PW91 run on CoCuAl (F-43m), +1.5% biaxial strain in the (111) plane finished: DOS near E_F (about ±0.2 eV) = 1.089 states/eV per atom, mean Fermi velocity ⟨v_F⟩ = 2.498 10⁵ m/s, spin polarization near the Fermi level = -51.07 %, maximum site-projected spin moment = 0.923 Bohr magnetons
AM05 run on CrSb (P63/mmc), wurtzite input cell finished: DOS near E_F (about ±0.4 eV) = 0.535 states/eV per atom, spin polarization near the Fermi level = 72.32 %, maximum site-projected spin moment = 3.374 Bohr magnetons; vs measured: CrSb (NiAs type, P63/mmc): ordered moment 2.8 μB (for Cr, neutron diffraction)
DFT-PBE run on In2Ga4AlSb7 (Imm2) (remark: doubtful: the gap is so narrow that the bands may be crossed or inverted) finished: calculated minimum direct band gap = 0.044 eV
DFT-PBE run on Y2O2Se (P-3m1), +2% strain along [0001], no Poisson relaxation finished: average nearest-neighbor distance = 2.438 Å, d_min(O–first shell) = 2.294 Å, longest O bond length in the first coordination shell = 2.318 Å
DFT (LDA) run on SnO2 (Fd-3m) finished: volume per atom = 28 A^3/atom; vs measured: SnO2 (P42/mnm): volume 11.92 Å³/atom (diffraction)
DFT-HSE06 run on Na6SbAsO8 (P23) finished: calculated minimum direct band gap = 4.444 eV
optB86b-vdW run on ZrBrCl (P4/nmm) finished: DOS near E_F (about ±0.2 eV) = 1.565 states/eV per atom
DFT-r2SCAN run on Sc2InAl3N6 (Cm), -3% biaxial strain in the (001) plane finished: calculated VBM–CBM gap = 2.2 eV
DFT-PBE run on CuPt-ordered Ga2PAs, +0.75% equibiaxial strain in (0001) finished: lowest optical phonon frequency at Γ (imaginary shown as negative) = 69.54 cm⁻¹
DFT-PBE run on Hf2Zr3O10 (I4/mmm) finished: heat of formation = -3.4 eV atom⁻¹
DFT-PBEsol run on Al4SbAs3 (P-43m) (remark: doubtful) finished: ε_s = 13
DFT-PBEsol run on In2Al3P5 (Imm2), +1% equibiaxial strain in (100) (remark: doubtful) finished: mean electronic dielectric constant ε_∞ = 9.340
DFT-PBEsol run on Ge3Si11 (R3m), uniaxial strain ∥ [0001]: +1% finished: strain energy E_s = 1.018 meV/atom, uniaxial stress (tension positive) = 1.613 GPa
DFT-r2SCAN run on YSc2AlN4 (P2/m) (remark: doubtful: it includes the strain energy of another functional's geometry) finished: heat of formation = -1.8 eV atom⁻¹
DFT-PBE run on BiTe (Fm-3m), +1.5% equibiaxial strain in (110) finished: density = 8.057 g/cm³, average nearest-neighbor distance = 3.242 Å, d_min(Bi–first shell) = 3.242 Å, longest Bi bond length in the first coordination shell = 3.301 Å, lattice strain perpendicular to the (110) planes = -2.160 %; vs measured: unstrained BiTe (tsumoite, hexagonal, P-3m1): density 8.16 g/cm³
SevenNet-0 (machine-learned potential) run on Hf2Si2PI (P4mm), -1% uniaxial strain along [001] (remark: doubtful: it relaxed to a cell whose proportions differ from the given one's by over 8%) finished: strain energy E_s = 0.168 meV/atom, uniaxial stress (tension positive) = -0.264 GPa
SCAN run on cubic ScPb2TaO6 (remark: doubtful: it includes the strain energy of another functional's geometry) finished: ΔE (vs. P4/mmm phase) = -24.08 meV/atom
SevenNet-l3i5 (machine-learned potential) run on HfTiO4 (C2/m), +1.5% equibiaxial strain in (001) finished: volume per atom = 14 A^3/atom
DFT-PBE run on Ti2SeS (Imm2), +0.75% equibiaxial strain in (100) (remark: doubtful) finished: DOS near E_F (about ±0.2 eV) = 0.208 states/eV per atom
DFT-PBEsol run on MgZn3Te4 (Amm2), -0.75% equibiaxial strain in (001) finished: strain energy E_s = 0.773 meV/atom, average in-plane stress (tensile positive) = -0.377 GPa
Stillinger-Weber (force field) run on Hg2Zn2S3Se (P3m1) finished: arithmetic mean of the Voigt and Reuss shear moduli = 27.80 GPa, VRH Young's modulus = 74.54 GPa, second-order elastic constant C11 = 117.1 GPa, second-order elastic constant C12 = 58.82 GPa, second-order elastic constant C13 = 56.14 GPa, second-order elastic constant C33 = 124.2 GPa
GW (G0W0@PBEsol) run on CsCl-type CsI (Pm-3m) finished: calculated minimum direct band gap = 5.997 eV; vs measured: band gap 6.4 eV (B2 (CsCl type), at zero pressure)
revPBE run on NiCoB (Fmmm) finished: magnetization M = 0.2 μ_B/atom
PET-MAD-S 1.6 (machine-learned potential) run on ZrTiSi2 (Pmc21) finished: volume per atom = 16 A^3/atom